Computed values

corundum V$_2$O$_3$ (R-3c), (11-20) plane strained biaxially by -1%
functional: r²SCAN
remark: doubtful
elastic strain energy: 0.828 meV/atom
avg. in-plane stress (+ = tension): -1.669 GPa

GeSeH$_2$ (Cm)
functional: r2SCAN+rVV10
remark: doubtful: two programs disagree under rev-vdW-DF2
c-axis length: 7.786 Å

RhAgSe$_2$ (R-3m)
functional: r²SCAN
E$_{form}$: -0.30 eV per atom

AlCu$_6$Mo (P4/mmm), lattice fixed to that of MoNi$_6$Al
functional: r²SCAN
N(E) within ~0.2 eV of E$_F$: 0.617 states/eV per atom

RhZr$_3$Hf$_2$ (R-3m)
functional: SevenNet-l3i5 (machine-learned potential)
B$_0$: 115 GPa

GaY$_4$N$_5$ (C2/m)
functional: GGA-PBEsol
E$_{form}$: -1.41 eV per atom

CdHgTl2Cl2 (P-4m2)
functional: LDA
remark: doubtful: it includes the strain energy of another functional's geometry
excess enthalpy over a mechanical mixture of P4/nmm HgTlCl and P4/nmm CdTlCl: -14.39 meV/atom

Au$_2$PtY (P4/mmm)
functional: LAK
E$_{form}$: -0.69 eV per atom

ZnCd$_3$S$_3$Te (R3m)
functional: vdW-DF
elastic stiffness constant C$_{13}$: 37.70 GPa
elastic stiffness constant C$_{33}$: 83.16 GPa
elastic stiffness constant C$_{44}$: 12.33 GPa
Poisson's ratio (Voigt–Reuss–Hill average): 0.368
v$_L$ (polycrystal): 3.857 km s⁻¹
transverse elastic wave velocity in the polycrystal: 1.760 km s⁻¹

AlScN$_2$ (P-4m2), pressurized to 2 GPa
functional: r2SCANh
computed energy band gap: 3.21 eV

tungstenite (WS$_2$) (P6$_3$/mmc)
functional: r2SCAN+D3(BJ)
computed energy band gap: 1.12 eV
experiment: band gap = 1.4 eV (layered van der Waals crystal, 300 K, ionic liquid-gated ambipolar transistor transfer curves)

TiLaAs$_2$ (R-3m)
functional: HSE
V/N: 22.3 Å^3/atom

1T-SnSe2 (P-3m1), +3% biaxial strain in the (0001) plane
functional: evGW0@r2SCAN
computed energy band gap: 1.10 eV
experiment: unstrained SnSe2 (trigonal, P-3m1): band gap = 0.97 eV (indirect)

Ag$_3$Ni (Pmmm)
functional: GGA-PBEsol
remark: without LO-TO splitting
highest Γ-point phonon frequency: 211 cm-1

Al$_2$Ga$_3$TlAs$_6$ (P3m1)
functional: vdW-DF-cx
computed energy band gap: 0.00 eV

YLi$_2$RbCl$_6$ (R-3), pressurized to 4 GPa
functional: r²SCAN
relative change in volume ΔV/V$_0$: -15.44 %